DFT results

Vashishta (force field) predicts that zinc blende InP (space group #216) (uniaxial [110] strain of -0.5%) has a volume per atom of 25.2 Å³/atom. Measurements on unstrained InP (F-43m) find a volume of 25.27 Å³/atom (diffraction). GW (G0W0@PBEsol) gives altaite (PbTe) ((001) in-plane biaxial strain of +2%, no out-of-plane cell relaxation) a calculated lowest direct bandgap of 1.103 eV. In experiments on unstrained PbTe (rocksalt, Fm-3m), the smallest direct gap is 0.32 eV (300 K, direct). MACE-MPA-0 (machine-learned potential) gives beta-HgS a Voigt–Reuss–Hill shear modulus of 15.16 GPa, a Young's modulus (Voigt–Reuss–Hill average) of 41.17 GPa, an elastic constant C11 of 58.38 GPa, an elastic constant C12 of 43.43 GPa, an elastic constant C44 of 24.25 GPa and an isotropic Poisson ratio (VRH) of 0.358. Experimentally, HgS (F-43m) has a C11 of 81.3 GPa (cubic), a C12 of 62.2 GPa (β, 300 K) and a C44 of 26.4 GPa (cubic). DFT (LDA) gives TlNaI2 (space group #123) an electron effective mass of 0.40 m_0. DFT-PBE gives Ca5Ni2Sb6 (space group Pbam) a volume per atom of 28.2 Å³/atom. PET-OMAD-S+D3(BJ) (machine-learned potential) gives ordered Ge0.5Si2.5N4 (space group #6) a volume per atom of 10.6 Å³/atom. DFT-PBEsol predicts that MgZnAsF (space group #156) has a minimum optical phonon frequency ω_min at the Γ point (imaginary modes negative) of -118.8 cm⁻¹. DFT-PBE gives B2 MgSc a bulk elastic modulus of 50 GPa. DFT-PBE predicts that Fe2OS (space group #166) (remark: not the ground state) has an average DOS within approximately ±0.2 eV of the Fermi level of 1.035 states/eV per atom, an average Fermi velocity of 2.269 10⁵ m/s, a spin polarisation near the Fermi level of -40.11 % and a largest on-site spin moment of 2.928 Bohr magnetons. PET-OMat-S (machine-learned potential) gives VF2Cl (space group #123) (under biaxial strain of +1% in the (110) plane) an elastic strain energy of 1.287 meV/atom and a ⟨σ∥⟩ (tension positive) of 1.122 GPa. PBEsol+D3(BJ) gives GeSiN2O (space group #1) (P1 site ordering, fraction of unlike pairs = 71%) (remark: doubtful: it includes the strain energy of another functional's geometry) an energy relative to the ordered Cm structure of 0.405 meV/atom. MACE-MPA-0 (machine-learned potential) gives Cd2PtZn (space group #123) (under biaxial strain of -1.2% in the (001) plane) an elastic strain energy of 1.615 meV/atom and a ⟨σ∥⟩ (tension positive) of -1.173 GPa. EAM (force field) predicts that PtAu (space group #166) has an elastic constant C44 of 36.83 GPa, an isotropic Poisson ratio (VRH) of 0.424, a vL (polycrystal) of 3.559 km s⁻¹, a transverse sound velocity vt of the polycrystalline aggregate of 1.290 km s⁻¹ and a Debye characteristic temperature from elastic data of 173.3 K. DFT-PBEsol gives SrGaGeH (space group #156) (under biaxial strain of +1% in the (10-10) plane) an elastic strain energy of 1.209 meV/atom and a ⟨σ∥⟩ (tension positive) of 0.993 GPa. PBE+D3(BJ) gives berndtite (SnS2) (space group #164) a volume per atom of 22.4 Å³/atom. DFT (LDA) predicts that Ag3Cu3Al2 (space group #166) has an average DOS within approximately ±0.2 eV of the Fermi level of 0.268 states/eV per atom.